NiAuIn4 in P4/mmm by DFT (PBEsol) => shear modulus (Hill average) 31.91 GPa, Young's modulus (Hill average) 85.10 GPa, highest zone-centre vibration of the computed cell 187.5 cm⁻¹, Poisson's ratio (Hill average) 0.333, longitudinal speed of sound in a polycrystal 3.692 km/s, transverse speed of sound in a polycrystal 1.846 km/s
BaLaAg2Zn2 in P-3m1 by PET-OMAD-S (machine-learned potential) => shear modulus (Hill average) 14.05 GPa, Young's modulus (Hill average) 38.06 GPa, elastic constant C11 74.38 GPa, elastic constant C12 39.73 GPa, elastic constant C13 30.05 GPa, elastic constant C33 53.16 GPa
NaLi2O9 in Imm2 by SevenNet-0 (machine-learned potential) (remark: doubtful: it relaxed to a cell whose proportions differ from the given one's by over 8%) => shear modulus (Hill average) 9.03 GPa, Young's modulus (Hill average) 24.59 GPa, highest zone-centre vibration of the computed cell 950.0 cm⁻¹, Poisson's ratio (Hill average) 0.362, longitudinal speed of sound in a polycrystal 4.419 km/s, transverse speed of sound in a polycrystal 2.058 km/s
TaNb3C2Sb2 in P3m1 by PET-OMat-S (machine-learned potential) => shear modulus (Hill average) 81.77 GPa, Young's modulus (Hill average) 211.6 GPa, elastic constant C11 264.3 GPa, elastic constant C12 111.7 GPa, elastic constant C13 131.2 GPa, elastic constant C33 265.0 GPa
Zr3Sc3Ru2Rh4 in I4/mmm by MACE-MPA-0 (machine-learned potential) => shear modulus (Hill average) 59.14 GPa, Young's modulus (Hill average) 157.2 GPa, elastic constant C11 234.9 GPa, elastic constant C12 117.9 GPa, elastic constant C13 109.6 GPa, elastic constant C33 234.7 GPa
BeCuGaSe3 in Cm by DFT (PBEsol) => shear modulus (Hill average) 36.11 GPa, Young's modulus (Hill average) 93.01 GPa, Poisson's ratio (Hill average) 0.288, longitudinal speed of sound in a polycrystal 4.792 km/s, transverse speed of sound in a polycrystal 2.615 km/s
YTiBr2Cl4 in P1 by PET-OMat-S+D3(BJ) (machine-learned potential) => shear modulus (Hill average) 7.20 GPa, Young's modulus (Hill average) 18.34 GPa, highest zone-centre vibration of the computed cell 309.8 cm⁻¹, Poisson's ratio (Hill average) 0.273
Na2LiNbS4 in P-42m by DFT (PBEsol) => shear modulus (Hill average) 4.42 GPa, Young's modulus (Hill average) 11.51 GPa, elastic constant C11 24.83 GPa, elastic constant C12 2.43 GPa, elastic constant C13 1.78 GPa
OsHBr6 in C2/m by rVV10 => shear modulus (Hill average) 6.30 GPa, Young's modulus (Hill average) 16.82 GPa, largest spin moment on one atom 1.466 μB, Poisson's ratio (Hill average) 0.334
Rb4CdP2 in R-3m by SevenNet-0 (machine-learned potential) => shear modulus (Hill average) 6.24 GPa, Young's modulus (Hill average) 16.17 GPa, elastic constant C11 20.71 GPa, elastic constant C12 8.31 GPa, elastic constant C13 8.93 GPa, elastic constant C33 26.01 GPa
LaAuCu4 in F-43m by PET-OMat-S (machine-learned potential) => shear modulus (Hill average) 29.55 GPa, Young's modulus (Hill average) 80.47 GPa, elastic constant C11 135.1 GPa, elastic constant C12 77.97 GPa, elastic constant C44 30.21 GPa, Poisson's ratio (Hill average) 0.362
Al2S2IBr in Cm by PET-OMat-S+D3(BJ) (machine-learned potential) => shear modulus (Hill average) 8.73 GPa, Young's modulus (Hill average) 21.87 GPa, Poisson's ratio (Hill average) 0.253
MnFeNi in Imm2 by SevenNet-0 (machine-learned potential) => shear modulus (Hill average) 56.51 GPa, Young's modulus (Hill average) 148.4 GPa, Poisson's ratio (Hill average) 0.313, longitudinal speed of sound in a polycrystal 4.943 km/s, transverse speed of sound in a polycrystal 2.579 km/s, elastic Debye temperature 385.8 K; vs experimental value: MnFeNi (alloy, Fm-3m): shear modulus = 76.1 GPa (293 K)
Mn2CdSi in P4/mmm by PET-OMat-S (machine-learned potential) => shear modulus (Hill average) 28.31 GPa, Young's modulus (Hill average) 78.46 GPa, elastic constant C11 198.9 GPa, elastic constant C12 67.79 GPa, elastic constant C13 98.49 GPa, elastic constant C33 121.9 GPa
Cu2HgSnSe2Te2 in Fmm2 by SevenNet-0 (machine-learned potential) => shear modulus (Hill average) 9.34 GPa, Young's modulus (Hill average) 26.22 GPa, Poisson's ratio (Hill average) 0.404, longitudinal speed of sound in a polycrystal 3.040 km/s, transverse speed of sound in a polycrystal 1.220 km/s, elastic Debye temperature 134.8 K
InGa4Sb2As3 in R3m by PET-OMat-S (machine-learned potential) => shear modulus (Hill average) 27.88 GPa, Young's modulus (Hill average) 70.08 GPa, elastic constant C11 84.78 GPa, elastic constant C12 28.59 GPa, elastic constant C13 26.06 GPa, elastic constant C33 102.4 GPa